Calculated properties

- Mg5O3(TeO3)2 [P1, no. 1]: r²SCAN+rVV10 volume 13.1 Å³ per atom
- CsSb2F11 [P2_1/c, no. 14]: r²SCAN+rVV10 volume 16.0 Å³ per atom
- CaMg3SiN4 [I4_1/a, no. 88]: r2SCAN bulk modulus B 129 GPa
- NaB3CN2 [Cmcm, no. 63]: r2SCAN computed direct gap Eg^dir 1.26 eV
- PbSn3Te4 [Pm-3m, no. 221]: HSE06 computed direct gap Eg^dir 0.22 eV
- MgWOs2 [Fm-3m, no. 225]: r2SCAN computed band gap Eg 0.00 eV
- HgPdF6 [R-3, no. 148]: r²SCAN+rVV10 net magnetization 0.00 μ_B/atom
- HfGeS3 [P2_1/m, no. 11]: r²SCAN+rVV10 net magnetization 0.00 μ_B/atom
- Fe7Co8Sb [Pm-3m]: r2SCAN volume 12.0 Å³ per atom
- Eu2CoRhN2 [Pmmm]: r2SCAN crystallographic density Dx 8.30 g/cc, energy above the convex hull of competing phases 37 meV per atom, energy of cohesion 4.79 eV per atom, DOS at the Fermi level 0.88 per eV per atom
- ferric oxide (Fe2O3) [C2/m, no. 12]: r2SCAN net magnetization 0.00 μ_B/atom [experiment: Fe2O3 (γ, Fd-3m): saturation moment per atom = 0.46 μB (extrapolated to 0 K)]
- Cu2Ti2O5 [C2/m, no. 12]: PBEsol, on the structure from HSE06 optical dielectric constant ε∞ (PBEsol) 7.77
- antimony (Sb) [I4/mcm, no. 140]: PBE volume 29.1 Å³ per atom [experiment: Sb (R-3m): volume = 29.96 Å³/atom (4 K, diffraction)]
- tetragonal lithium lutetium fluoride: HSE06 formation energy -3.88 eV per atom
- LuInTe2 [R-3m, no. 166]: r²SCAN+rVV10 formation energy -1.06 eV per atom
- AlCrVSe4 [Pmc2_1, no. 26]: r2SCAN formation energy -0.93 eV per atom
- 12R-Ba4CeMn3O12: r2SCAN max. atomic moment 2.42 Bohr magnetons, saturation magnetization 0.00 T, energy change from FM to the most stable non-FM ordering -46 meV per magnetic atom
- Ga2TiI6 [P2_1/c, no. 14]: r²SCAN+D4 crystallographic density Dx 4.94 g/cc, energy above the convex hull of competing phases 71 meV per atom
- Tm5Re2O12 [C2/m, no. 12]: PBE (remark: 4f moments left out) net magnetization 0.00 μ_B/atom
- Li4Ni3NbO8 [R-3m, no. 166]: r2SCAN volume 9.0 Å³ per atom
- TlAlTi2O6 [Immm]: r²SCAN+rVV10 bulk modulus B 88 GPa
- CaBiF7 [C2/c, no. 15]: r2SCAN decomposition energy per F2 released 1.70 eV per molecule, first-stage gravimetric F2 release capacity 9.9 %
- spinel cobalt manganite: r²SCAN+rVV10 volume 10.5 Å³ per atom
- monoclinic sodium cobalt silicate: PBE net magnetization 0.00 μ_B/atom